With PET-OMat-S (machine-learned potential), we obtain for CaCrRh$_{2}$ [P4/mmm, #123] a C$_{44}$ of 46.67 GPa, a Poisson's ratio (Hill) of 0.331, a polycrystalline P-wave velocity of 4.795 km/s, an aggregate shear-wave velocity V$_{S}$ of 2.412 km/s and an elastic Debye temperature θ$_{D}$ of 316.6 K.

Calculations on LiNbRuSi [F-43m] with r²SCAN yield a C$_{44}$ of 129.8 GPa, a Poisson's ratio (Hill) of 0.285, a polycrystalline P-wave velocity of 6.751 km/s, an aggregate shear-wave velocity V$_{S}$ of 3.699 km/s and an elastic Debye temperature θ$_{D}$ of 513.7 K.

With GGA-PBEsol, we obtain for Co2WSi3 [P-4m2] a C$_{44}$ of 97.95 GPa, a Poisson's ratio (Hill) of 0.286, a polycrystalline P-wave velocity of 6.697 km/s, an aggregate shear-wave velocity V$_{S}$ of 3.664 km/s and an elastic Debye temperature θ$_{D}$ of 513.1 K.

Calculations on Hg$_{3}$S$_{2}$Se [R3m, #160] with PET-OMat-S (machine-learned potential) yield a C$_{44}$ of 13.82 GPa, a Poisson's ratio (Hill) of 0.343, a polycrystalline P-wave velocity of 3.010 km/s, an aggregate shear-wave velocity V$_{S}$ of 1.470 km/s and an elastic Debye temperature θ$_{D}$ of 161.5 K.

With PET-OMAD-S (machine-learned potential), we obtain for BaCaCu2As2 [P-3m1] a C$_{44}$ of 36.85 GPa, a Poisson's ratio (Hill) of 0.230, a polycrystalline P-wave velocity of 4.438 km/s, an aggregate shear-wave velocity V$_{S}$ of 2.629 km/s and an elastic Debye temperature θ$_{D}$ of 311.0 K.

With PET-MAD-S 1.6 (machine-learned potential), we obtain for Ba$_{5}$AuZn$_{4}$ [P4/mmm, #123] a C$_{44}$ of 16.87 GPa, a Poisson's ratio (Hill) of 0.261, a polycrystalline P-wave velocity of 2.915 km/s, an aggregate shear-wave velocity V$_{S}$ of 1.657 km/s and an elastic Debye temperature θ$_{D}$ of 170.7 K.

Calculations on Sc$_{5}$GeS$_{4}$ [I4/m, #87] with SevenNet-l3i5 (machine-learned potential) yield a C$_{44}$ of 34.29 GPa, a Poisson's ratio (Hill) of 0.303, a polycrystalline P-wave velocity of 6.250 km/s, an aggregate shear-wave velocity V$_{S}$ of 3.324 km/s and an elastic Debye temperature θ$_{D}$ of 416.9 K.

With PET-OMat-S (machine-learned potential), we obtain for Mn$_{4}$NbGa$_{3}$ [I4/mmm, #139] a C$_{44}$ of 94.77 GPa, a Poisson's ratio (Hill) of 0.348, a polycrystalline P-wave velocity of 5.110 km/s, an aggregate shear-wave velocity V$_{S}$ of 2.464 km/s and an elastic Debye temperature θ$_{D}$ of 347.0 K.

Calculations on LiTiIrSn [F$\bar{4}$3m, #216] with BLYP yield a C$_{44}$ of 63.46 GPa, a Poisson's ratio (Hill) of 0.331, a polycrystalline P-wave velocity of 4.603 km/s, an aggregate shear-wave velocity V$_{S}$ of 2.312 km/s and an elastic Debye temperature θ$_{D}$ of 303.4 K.

Calculations on NbRh$_{6}$Ga [P4/mmm, #123] with PET-OMat-S (machine-learned potential) yield a C$_{44}$ of 146.3 GPa, a Poisson's ratio (Hill) of 0.308, a polycrystalline P-wave velocity of 5.645 km/s, an aggregate shear-wave velocity V$_{S}$ of 2.975 km/s and an elastic Debye temperature θ$_{D}$ of 406.0 K.

Calculations on Sc$_{4}$AuCu$_{2}$Zn [R$\bar{3}$m, #166] with PET-MAD-S 1.6 (machine-learned potential) yield a C$_{44}$ of 36.73 GPa, a Poisson's ratio (Hill) of 0.294, a polycrystalline P-wave velocity of 4.590 km/s, an aggregate shear-wave velocity V$_{S}$ of 2.481 km/s and an elastic Debye temperature θ$_{D}$ of 313.9 K.

With MACE-MPA-0 (machine-learned potential), we obtain for CrNb$_{2}$CN$_{2}$ [P$\bar{3}$m1, #164] a C$_{44}$ of 135.5 GPa, a Poisson's ratio (Hill) of 0.296, a polycrystalline P-wave velocity of 7.274 km/s, an aggregate shear-wave velocity V$_{S}$ of 3.914 km/s and an elastic Debye temperature θ$_{D}$ of 600.3 K.

Calculations on GaN [P42/mnm] with MACE-MPA-0 (machine-learned potential) yield a C$_{44}$ of 82.14 GPa, a Poisson's ratio (Hill) of 0.253, a hardness (Vickers, empirical estimate) of 12.27 GPa, a polycrystalline P-wave velocity of 6.547 km/s, an aggregate shear-wave velocity V$_{S}$ of 3.768 km/s and an elastic Debye temperature θ$_{D}$ of 541.9 K. As measured, GaN (P63mc) has a Poisson's ratio of 0.255 (isotropic average of measured elastic constants), a transverse speed of sound of 4.44 km/s (from the single-crystal elastic constants) and a Debye temperature of 600 K (298 K). As measured, GaN (wurtzite, P63mc) has a microindentation hardness of 10.2 GPa and a longitudinal speed of sound of 8 km/s.

Calculations on MnPd$_{2}$PtNi$_{4}$ [P4/mmm, #123] with MACE-MPA-0 (machine-learned potential) yield a C$_{44}$ of 113.2 GPa, a Poisson's ratio (Hill) of 0.311, a polycrystalline P-wave velocity of 5.026 km/s, an aggregate shear-wave velocity V$_{S}$ of 2.634 km/s and an elastic Debye temperature θ$_{D}$ of 372.3 K.

Calculations on Y$_{3}$MnAl$_{3}$Ga$_{2}$ [P$\bar{6}$2m, #189] with MACE-MPA-0 (machine-learned potential) yield a C$_{44}$ of 69.26 GPa, a Poisson's ratio (Hill) of 0.222, a polycrystalline P-wave velocity of 5.467 km/s, an aggregate shear-wave velocity V$_{S}$ of 3.267 km/s and an elastic Debye temperature θ$_{D}$ of 395.1 K.

Calculations on V5MnFe4 [P4/mmm] with PET-OMat-S (machine-learned potential) yield a C$_{44}$ of 78.87 GPa, a Poisson's ratio (Hill) of 0.349, a polycrystalline P-wave velocity of 6.336 km/s, an aggregate shear-wave velocity V$_{S}$ of 3.054 km/s and an elastic Debye temperature θ$_{D}$ of 447.8 K.

With PET-MAD-S 1.6 (machine-learned potential), we obtain for LaZnGa$_{3}$ [I$\bar{4}$m2, #119] a C$_{44}$ of 39.31 GPa, a Poisson's ratio (Hill) of 0.289, a polycrystalline P-wave velocity of 4.275 km/s, an aggregate shear-wave velocity V$_{S}$ of 2.329 km/s and an elastic Debye temperature θ$_{D}$ of 286.9 K.

With WC, we obtain for ordered Ba$_{0.5}$Sr$_{0.5}$Zn [R3m, #160] a C$_{44}$ of -0.21 GPa.

With MACE-MPA-0 (machine-learned potential), we obtain for TiTa$_{3}$Si$_{2}$C$_{6}$ [P3m1, #156] a C$_{44}$ of 43.05 GPa, a Poisson's ratio (Hill) of 0.352, a polycrystalline P-wave velocity of 5.453 km/s, an aggregate shear-wave velocity V$_{S}$ of 2.608 km/s and an elastic Debye temperature θ$_{D}$ of 374.3 K.

Calculations on CdHfPd$_{2}$ [Fm$\bar{3}$m, #225] with r²SCAN yield a C$_{44}$ of 68.85 GPa, a Poisson's ratio (Hill) of 0.380, a polycrystalline P-wave velocity of 4.148 km/s, an aggregate shear-wave velocity V$_{S}$ of 1.828 km/s and an elastic Debye temperature θ$_{D}$ of 237.6 K.

With PET-OMat-S (machine-learned potential), we obtain for sodium thiochromite [P$\bar{3}$m1, #164] a C$_{44}$ of 26.37 GPa, a Poisson's ratio (Hill) of 0.251, a polycrystalline P-wave velocity of 5.755 km/s, an aggregate shear-wave velocity V$_{S}$ of 3.318 km/s and an elastic Debye temperature θ$_{D}$ of 416.7 K.

With SevenNet-l3i5 (machine-learned potential), we obtain for SrY$_{2}$F$_{8}$ [P4/mmm, #123] a C$_{44}$ of 28.08 GPa, a Poisson's ratio (Hill) of 0.272, a polycrystalline P-wave velocity of 5.495 km/s, an aggregate shear-wave velocity V$_{S}$ of 3.075 km/s and an elastic Debye temperature θ$_{D}$ of 404.5 K.

Calculations on FeCo3Si2 [C2/m] with MACE-MPA-0 (machine-learned potential) (remark: doubtful) yield a C$_{44}$ of 60.41 GPa, a Poisson's ratio (Hill) of 0.377, a polycrystalline P-wave velocity of 6.304 km/s, an aggregate shear-wave velocity V$_{S}$ of 2.800 km/s and an elastic Debye temperature θ$_{D}$ of 424.6 K.

Calculations on NbNi$_{7}$ [P$\bar{6}$m2, #187] with SevenNet-l3i5 (machine-learned potential) yield a C$_{44}$ of 57.41 GPa, a Poisson's ratio (Hill) of 0.364, a polycrystalline P-wave velocity of 5.684 km/s, an aggregate shear-wave velocity V$_{S}$ of 2.625 km/s and an elastic Debye temperature θ$_{D}$ of 389.9 K.

With MACE-MPA-0 (machine-learned potential), we obtain for Hf$_{2}$MoCd [P4/mmm, #123] (in the unit cell of Hf$_{2}$MoIn) a C$_{44}$ of 69.83 GPa, a Poisson's ratio (Hill) of 0.298, a polycrystalline P-wave velocity of 4.224 km/s, an aggregate shear-wave velocity V$_{S}$ of 2.266 km/s and an elastic Debye temperature θ$_{D}$ of 277.7 K.

With SevenNet-l3i5 (machine-learned potential), we obtain for CaLaAg [I4mm, #107] a C$_{44}$ of 12.88 GPa, a Poisson's ratio (Hill) of 0.302, a polycrystalline P-wave velocity of 3.177 km/s, an aggregate shear-wave velocity V$_{S}$ of 1.692 km/s and an elastic Debye temperature θ$_{D}$ of 177.6 K.

With GGA-PBEsol, we obtain for ordered Hf$_{0.5}$Ti$_{0.5}$Br$_{3}$ [Fm$\bar{3}$m, #225] (remark: not the ground state) a C$_{44}$ of 12.94 GPa, a largest on-site spin moment of 1.202 μB, a Poisson's ratio (Hill) of 0.263, a polycrystalline P-wave velocity of 3.939 km/s, an aggregate shear-wave velocity V$_{S}$ of 2.233 km/s and an elastic Debye temperature θ$_{D}$ of 226.6 K.

With GGA-PBEsol, we obtain for Ba6Tc2N6O [R-3] a C$_{44}$ of 21.12 GPa, a Poisson's ratio (Hill) of 0.287, a polycrystalline P-wave velocity of 3.998 km/s, an aggregate shear-wave velocity V$_{S}$ of 2.184 km/s and an elastic Debye temperature θ$_{D}$ of 262.4 K.

Calculations on Lu$_{2}$BiO$_{2}$ [I4/mmm, #139] with SevenNet-0 (machine-learned potential) yield a C$_{44}$ of 13.11 GPa, a Poisson's ratio (Hill) of 0.381, a polycrystalline P-wave velocity of 3.295 km/s, an aggregate shear-wave velocity V$_{S}$ of 1.447 km/s and an elastic Debye temperature θ$_{D}$ of 180.4 K.

With SevenNet-0 (machine-learned potential), we obtain for Al4B2As5Sb [P3m1] (on the lattice of Ga4B2As5Sb) a C$_{44}$ of 21.88 GPa, a Poisson's ratio (Hill) of 0.328, a polycrystalline P-wave velocity of 5.022 km/s, an aggregate shear-wave velocity V$_{S}$ of 2.539 km/s and an elastic Debye temperature θ$_{D}$ of 308.8 K.

Calculations on Zr$_{2}$FeN [P6$_{3}$/mmc, #194] with r²SCAN (remark: doubtful) yield a C$_{44}$ of 75.06 GPa, an element-resolved orbital moment for the most magnetic element of 0.048 μB, a Poisson's ratio (Hill) of 0.259, a polycrystalline P-wave velocity of 5.923 km/s, an aggregate shear-wave velocity V$_{S}$ of 3.376 km/s and an elastic Debye temperature θ$_{D}$ of 451.2 K.

Calculations on La$_{2}$Cu$_{2}$S$_{5}$ [P4$_{2}$/m, #84] with PET-OMat-S (machine-learned potential) yield a C$_{44}$ of 14.41 GPa, a Poisson's ratio (Hill) of 0.353, a polycrystalline P-wave velocity of 4.470 km/s, an aggregate shear-wave velocity V$_{S}$ of 2.133 km/s and an elastic Debye temperature θ$_{D}$ of 254.1 K.